Simulation summary

We ran MACE-MPA-0 (machine-learned potential) on Al1 O4 Ta1 (space group Cmmm) and found that its G_VRH is 111.2 GPa, its VRH-averaged elastic modulus E is 282.0 GPa, its ν_VRH is 0.268, its polycrystalline longitudinal sound velocity is 7.033 km/s, its transverse wave speed cT in a polycrystalline solid is 3.961 km/s and its Debye characteristic temperature from elastic data is 597.0 K.

When rock-salt MgS (space group Fm-3m) is calculated with DFT-PBEsol, the G_VRH is 55.29 GPa, the VRH-averaged elastic modulus E is 134.5 GPa, the c11 is 154.9 GPa, the c12 is 41.02 GPa and the c44 is 54.22 GPa.

We ran PET-MAD-S 1.6 (machine-learned potential) on ordered Mg₀.₂₅Cd₀.₇₅S₀.₇₅Se₀.₂₅ (space group Pm) and found that its G_VRH is 16.85 GPa and its VRH-averaged elastic modulus E is 46.00 GPa.

When Al5 In1 P6 (space group Pmm2) is calculated with PET-MAD-S 1.6 (machine-learned potential), the G_VRH is 43.75 GPa, the VRH-averaged elastic modulus E is 110.3 GPa, the ν_VRH is 0.261, the HV (empirical estimate) is 6.606 GPa, the polycrystalline longitudinal sound velocity is 6.915 km/s and the transverse wave speed cT in a polycrystalline solid is 3.933 km/s.

We ran DFT-PBEsol on KYF4 (space group R-3m) and found that its G_VRH is 29.55 GPa, its VRH-averaged elastic modulus E is 75.09 GPa, its c11 is 110.3 GPa, its c12 is 47.84 GPa and its c13 is 29.64 GPa.

We ran DFT-PBE on ordered In₀.₇₅Ga₀.₂₅P (space group P-43m) and found that its G_VRH is 34.89 GPa, its VRH-averaged elastic modulus E is 88.37 GPa, its c11 is 94.32 GPa, its c12 is 47.43 GPa and its c44 is 45.54 GPa.

We ran PBE+D3(BJ) on Hf1 Se2 (space group Pa-3) and found that its G_VRH is 32.38 GPa, its VRH-averaged elastic modulus E is 87.01 GPa, its energy relative to the 1T phase is 289.8 meV/atom, its ν_VRH is 0.344, its polycrystalline longitudinal sound velocity is 4.124 km/s and its transverse wave speed cT in a polycrystalline solid is 2.014 km/s.

We ran rVV10 on Ga4TeSe3 (space group P3m1) and found that its G_VRH is 15.93 GPa, its VRH-averaged elastic modulus E is 40.49 GPa, its c11 is 76.91 GPa, its c12 is 19.50 GPa, its c13 is 12.71 GPa and its c33 is 38.33 GPa.

We ran PET-OMat-S (machine-learned potential) on C1 N4 Nb4 Ti1 (space group C2/m) and found that its G_VRH is 128.9 GPa, its VRH-averaged elastic modulus E is 332.7 GPa, its ν_VRH is 0.291, its polycrystalline longitudinal sound velocity is 7.667 km/s, its transverse wave speed cT in a polycrystalline solid is 4.164 km/s and its Debye characteristic temperature from elastic data is 624.0 K. In the lab, C1 N4 Nb4 Ti1 (alloy, Fm-3m) shows a Young's modulus of 460 GPa (sound velocity) and a Poisson's ratio of 0.24 (sound velocity).

We ran RPBE on Hf2 N2 S1 (space group P6₃/mmc) and found that its G_VRH is 69.29 GPa, its VRH-averaged elastic modulus E is 182.4 GPa, its c11 is 273.9 GPa, its c12 is 153.9 GPa and its c13 is 95.98 GPa.

When Zn2SeTe (space group P2) is calculated with SevenNet-l3i5 (machine-learned potential), the G_VRH is 22.78 GPa and the VRH-averaged elastic modulus E is 60.18 GPa.

We ran PET-OMat-S (machine-learned potential) on ZrHf3N4 (space group Cmmm) and found that its G_VRH is 135.0 GPa, its VRH-averaged elastic modulus E is 343.2 GPa, its ν_VRH is 0.271, its polycrystalline longitudinal sound velocity is 5.977 km/s, its transverse wave speed cT in a polycrystalline solid is 3.349 km/s and its Debye characteristic temperature from elastic data is 487.8 K.